With SevenNet-0 (machine-learned potential), we obtain for PbMg2SeTe2 (P3m1) (remark: without LO-TO splitting) a highest zone-center phonon frequency of 243 cm⁻¹.
Calculations on In3Rh (P42/mnm) (+0.75% biaxial strain in the (110) plane) with DFT-PBEsol yield a volume of 21.9 Å³ per atom.
Calculations on Cd2BeTe3 (Cmc21) with DD-r2SCANH yield a computed band gap of 2.52 eV.
Calculations on AlSe2 (P1) (on the lattice of GaSe2) with DFT-HSE06 yield a bulk modulus of 17 GPa.
Calculations on Cd5SnS3Te3 (Cm) (on the lattice of SnGe5S3Te3) with DFT (LDA) yield a density of states within about 0.4 eV of the Fermi level of 0.199 states/eV per atom.
Calculations on CH7N7O4 (Pc) with HISS yield a mean electron effective mass of 5.88 electron masses.
Calculations on FeTiTa4 (C2/m) with SevenNet-0 (machine-learned potential) (remark: without LO-TO splitting) yield a highest zone-center phonon frequency of 213 cm⁻¹.
With PET-OMAD-S (machine-learned potential), we obtain for Zr4MoN4 (I4/m) a bulk modulus of 217 GPa.
Calculations on quaternary Heusler CoFeCrGe with DFT-r2SCAN yield a net magnetic moment of 0.75 μB per atom. Measurements on it find a saturation moment per atom of 0.7625 μB (polycrystal, 1.8 K, VSM).
Calculations on AlGa4InP6 (Pmm2) with DFT-r2SCAN yield a formation energy of -0.52 eV per atom.
With DFT-HSE06, we obtain for Mn4VTi (P-3m1) a density of states within about 0.4 eV of the Fermi level of 0.863 states/eV per atom.
With DFT-PBEsol, we obtain for PdTa3 (Cmcm) (remark: without LO-TO splitting) a highest zone-center phonon frequency of 193 cm⁻¹.